First-principles data

According to r2SCAN meta-GGA, Al2AsSb (No. 216) (-1.5% (001) biaxial strain) has a theoretical smallest direct gap of 0.931 eV. According to DFT (PBEsol), CaHfO2S (No. 123) (remark: without LO-TO splitting) has a highest zone-center phonon of 569 cm-1. At the PBE+D3(BJ) level, WHfS4 (P-6m2) (on the lattice of WMoS4) shows a mean distance to the nearest neighbour of 2.435 Å and a mean distance from the Hf site to its 6 nearest neighbours of 2.466 Å. At the PBE+D3(BJ) level, SbVSe4 (No. 194) shows a formation energy of -0.28 eV/atom. According to DFT (PBEsol), Na3LiO2 (No. 224) has a volume of 12.8 Å³/atom. According to DFT (PBE), Lu2CaS4 (No. 227) has a volume of 26.0 Å³/atom. When Lu2CaS4 (Pnma) is measured, the volume is 22.62 Å³/atom (diffraction). According to DFT (PBE), an atomically thin sheet of Bi2Se2Te (both in-plane lattice constants changed by +0.75%) has an energy relative to the unstrained cell of 0.614 meV/atom and a mean in-plane stress, positive in tension of 0.541 N/m. According to DFT (PBE), fcc Ni (+2.4% biaxial strain in (111), no Poisson relaxation) has a mean distance to the nearest neighbour of 2.507 Å, a shortest distance from Ni to its first shell of neighbours of 2.507 Å and a longest distance from Ni to its first shell of neighbours of 2.546 Å. According to PET-MAD-S 1.6 (machine-learned potential), Pb4Zn2SeTe5 (Pm) (-1.6% biaxial strain in the (010) plane) has a volume of 32.9 Å³/atom. At the PET-OMat-S+D3(BJ) (machine-learned potential) level, Al2PAs (No. 8) shows a volume of 21.5 Å³/atom. According to DFT (PBEsol), CoPdNi2 (No. 12) (+1% [100] uniaxial strain) has a volume of 11.6 Å³/atom. At the r2SCAN meta-GGA level, MgCd2NiO4 (P3m1) shows a magnetic moment of 0.26 μB/atom. According to SevenNet-0 (machine-learned potential), Mn3RhN (Pm-3m) (+2.4% biaxial strain in the (001) plane) has an energy relative to the unstrained cell of 6.549 meV/atom and a mean in-plane stress, positive in tension of 4.059 GPa. At the DFT (PBEsol) level, cotunnite-type CaH2 (No. 62) (remark: without LO-TO splitting) shows a highest zone-center phonon of 1141 cm-1. At the revPBE+D3(BJ) level, L12 AuAg3 shows a density of states within about 0.2 eV of the Fermi level of 0.252 states/eV per atom, a shear modulus (Hill average) of 43.31 GPa, a Young's modulus (Hill average) of 117.5 GPa, an elastic constant C11 of 167.7 GPa, an elastic constant C12 of 121.0 GPa and an elastic constant C44 of 65.39 GPa. At the GFN1-xTB (tight binding) level, HfTi6N7 (No. 139) shows a volume of 9.3 Å³/atom. According to DFT (PBEsol), Sr2ZrRuO6 (No. 127) has a density of states within about 0.4 eV of the Fermi level of 0.364 states/eV per atom. At the MACE-MPA-0 (machine-learned potential) level, Pb3Hg2Te5 (No. 12) shows a volume of 33.2 Å³/atom. At the DFT (PBE) level, GaAl2P3 (No. 156) (-0.5% (11-20) biaxial strain) shows a theoretical band gap of 1.52 eV. At the MEAM (force field) level, Mn2CoFe (P4/mmm) shows a bulk modulus of 166 GPa. According to DFT-LDA, Ga3B2NP4 (R3m) has a volume of 14.6 Å³/atom. At the PET-OMAD-S (machine-learned potential) level, 2H-Ag (-3.6% (0001) biaxial strain) shows a volume of 15.9 Å³/atom. As measured, unstrained Ag (P63/mmc) has a volume of 17.81 Å³/atom (diffraction). At the WC level, an atomically thin sheet of CdCu3O4 (lattice parameters set to CdSn3O4 values) shows a theoretical band gap of 0.00 eV. At the DFT (PBEsol) level, GaAlSb2 (No. 156) (remark: doubtful: the gap is so narrow that the bands may be crossed or inverted) shows a theoretical band gap of 0.14 eV.